Formula; Symmetry; Case; Method; E_f [eV/atom]; lab value
LuMo6S8; R-3; -; r²SCAN; -1.03; -
ZrTiSb; I4/mmm; non-spin-polarized; r²SCAN; -0.73; -
LaGe; Pnma; -; r²SCAN; -0.93; -
PbMnO(BO3); Pnma; -; r²SCAN+U; -2.12; -
Ta2V3C4; C2/m; -; r²SCAN; -0.59; -
Nb4O5; Cmmm; -; r²SCAN; -2.39; -
CaNbO3; Pnma; -; PBEsol; -2.90; -
TiTaN; P3m1; -; r²SCAN; -1.27; -
B20 CoSi; P213; -; r²SCAN; -0.48; formation enthalpy = -95 kJ/mol (give or take 0.021, at 298 K, by Knudsen effusion mass spectrometry)
ScMg2Sn; P4/mmm; -; r²SCAN; -0.41; -
NbVO4; Pbcn; -; HSE06; -2.76; -
Ca4Co2NiC5; C2/m; -; r²SCAN; -0.15; -